When trigonal Al2Ti3Si2O13 in No. 157 is calculated with r²SCAN, for one domain at 0 K, the size of the longitudinal piezoelectric coefficient d along c is 1.5 pC/N. When trigonal LuBeAsTe in No. 156 is calculated with r²SCAN, the volume is 23 Å³ per atom. We ran r²SCAN+rVV10 on monoclinic SnS in No. 5 and found that its volume is 25 Å³ per atom. Measurements on SnS (Pnma) find a volume of 24.31 Å³/atom (diffraction). When trigonal PbSi2O6 in No. 162 is calculated with DD-r²SCANH with spin-orbit coupling, the excess of the least direct gap over the band gap by DD-r2SCANH is 0.20 eV.